Calculated properties

Q: What does SevenNet-l3i5 (machine-learned potential) give for CeCoNiSb2 in P4/nmm (remark: without LO-TO splitting)?
A: The ω_max(Γ) is 247 cm⁻¹.

Task: estimate the GGA-PBEsol result for Hf4Ru5In in P4/mmm.
Answer: density of states within about 0.2 eV of the Fermi energy 0.234 states/eV per atom, isotropic shear modulus μ (Hill approximation) 101.9 GPa, Young's modulus E in the Hill approximation 262.7 GPa, C11 376.9 GPa, C12 129.0 GPa and C13 122.7 GPa

Experimentally, Cu2ZnGeS4 (I-4) has a refractive index of 2.65 (at 886 nm, variable-angle spectroscopic ellipsometry).
Q: What does HSE give for kesterite copper zinc germanium sulfide in I-4?
A: The strong-absorption onset (α = 10 μm⁻¹) is 2.664 eV, the optical reflectivity at a wavelength of 589 nm is 25.64 %, the 589 nm refractive index is 3.046, the optical constant k at λ = 589 nm is 0.129, the 193 nm refractive index is 2.492 and the optical constant k at λ = 193 nm is 1.299.

Task: estimate the HSE12s result for InGa6N4As3 in R3m (+1% biaxial strain in the (0001) plane).
Answer: density of states within about 0.4 eV of the Fermi energy 0.068 states/eV per atom, energy difference ΔE with respect to the unstrained lattice 2.271 meV/atom and average in-plane stress (tensile positive) 2.211 GPa